Calculated properties

Compound & Symmetry & Case & Functional & Result & experiment \\
\hline
CoNi3Si8 & Pmmm & -1% biaxial strain in the (001) plane & PBE & lattice constant a 3.791 Å; lattice constant b 5.346 Å; lattice constant c 7.719 Å; density 4.879 g/cm³; mean distance to the nearest neighbour 2.320 Å; shortest distance from Co to its first shell of neighbours 2.314 Å & - \\
L10 FePt & #123 & - & EAM (force field) & bulk modulus 214 GPa & FePt (L1_0 tetragonal, P4/mmm): bulk modulus 231 GPa (300 K, high-pressure synchrotron powder XRD) \\
tetragonal CdTe$_5$Zn$_4$ & #119 & +1.5% biaxial strain in the (001) plane & PBEsol & theoretical band gap 0.75 eV & - \\
γ-NOTa & - & +1.6% biaxial strain in the (001) plane & PBEsol & energy relative to the unstrained cell 10.01 meV/atom; mean in-plane stress, positive in tension 7.572 GPa & - \\